DFT results

Ge2SnS2Te [P-3m1, trigonal]
functional: TASK
computed minimum direct band gap: 0.368 eV

In2Te3 [Imm2, orthorhombic]
functional: r2SCAN+rVV10
computed minimum direct band gap: 0.614 eV
lab value: In2Te3 (F-43m): smallest direct gap = 1.14 eV (298 K)

RbCsH2 [P4/mmm, tetragonal], +1.2% biaxial strain in the (110) plane
functional: GW (G₀W₀@PBE)
computed minimum direct band gap: 4.813 eV

delafossite GaCuO2
functional: GW (G₀W₀@HSE06)
computed minimum direct band gap: 4.159 eV
lab value: GaCuO2 (Pna21): band gap = 1.47 eV (powder, diffuse reflectance absorption edge)

GeBr4 [I-42m, tetragonal], at 6 GPa
functional: RS-DDH
computed minimum direct band gap: 4.338 eV

Al5NPAs3 [R3m, rhombohedral], at 1.5 GPa
functional: HSE12s
computed minimum direct band gap: 0.615 eV

rhombohedral perovskite NbKO3, +1.5% shear strain between [11-20] and [1-100]
functional: HSE06
computed minimum direct band gap: 4.850 eV
strain energy: 0.662 meV per atom
shear stress σs: 1.111 GPa

KSiN5O2 [P2_1/c, monoclinic]
functional: vdW-DF3-opt1
computed minimum direct band gap: 1.433 eV